First-principles data

1. Pd12AuSn3 (space group P4/mmm, no. 123): r2SCAN meta-GGA volume per atom 15.9 Å3/atom
2. InRh3O6 (space group Cmmm, no. 65): r2SCAN meta-GGA volume per atom 11.3 Å3/atom
3. HfTe4Br6 (space group P-1, no. 2): r2SCAN+rVV10 volume per atom 35.2 Å3/atom
4. PdF4 (space group Cmce, no. 64): r2SCAN+rVV10 volume per atom 11.6 Å3/atom; vs measured: PdF4 (Fdd2): volume 12.57 Å³/atom (diffraction)
5. ScNi15Al4 (space group P4/mmm, no. 123): r2SCAN meta-GGA volume per atom 11.2 Å3/atom
6. RbCuCl4 (space group C2/c): r2SCAN+rVV10 volume per atom 25.6 Å3/atom
7. Rb2NaZnAs2 (space group Ibam, no. 72): r2SCAN+rVV10 volume per atom 28.6 Å3/atom
8. AgZnF5 (space group P-1): r2SCAN meta-GGA volume per atom 15.0 Å3/atom
9. Cs2NaCo(CN)6 (space group P21/c, no. 14): r2SCAN meta-GGA volume per atom 19.3 Å3/atom
10. Ca4CuGa (space group I422, no. 97): r2SCAN meta-GGA volume per atom 29.8 Å3/atom
11. ZnSnP2O7 (space group P-1): r2SCAN meta-GGA volume per atom 14.3 Å3/atom
12. TiTaMo (space group P3m1, no. 156): r2SCAN meta-GGA volume per atom 16.7 Å3/atom
13. ScMg5Pt6 (space group Cmmm): r2SCAN meta-GGA volume per atom 15.8 Å3/atom
14. Sc2RuSn2 (space group C2/m, no. 12): r2SCAN meta-GGA volume per atom 21.4 Å3/atom
15. LaMgSi (space group P4/nmm): r2SCAN meta-GGA volume per atom 24.4 Å3/atom
16. Y6CP2Se3 (space group C2/m, no. 12): r2SCAN meta-GGA volume per atom 22.4 Å3/atom
17. Rb6Sn5I6F10 (space group C2/m): r2SCAN+rVV10 volume per atom 28.4 Å3/atom
18. FrCuCmS3 (space group Cmcm, no. 63): r2SCAN+rVV10 volume per atom 27.0 Å3/atom
19. SrZn2 (space group P63/mmc, no. 194): r2SCAN meta-GGA volume per atom 22.2 Å3/atom; vs measured: SrZn2 (Imma): volume 24.28 Å³/atom (diffraction)
20. CaNiO3 (space group I4/mcm, no. 140): r2SCAN+U volume per atom 10.4 Å3/atom
21. Li2LaAcF8 (space group I-4, no. 82): r2SCAN meta-GGA volume per atom 14.2 Å3/atom
22. Ba2GaSbAs (space group P21/m, no. 11): r2SCAN+rVV10 volume per atom 34.5 Å3/atom
23. Zr6SiBi2 (space group P-62m, no. 189): r2SCAN meta-GGA volume per atom 22.5 Å3/atom
24. SrIr2Zn2 (space group I4/mmm, no. 139): r2SCAN meta-GGA volume per atom 19.1 Å3/atom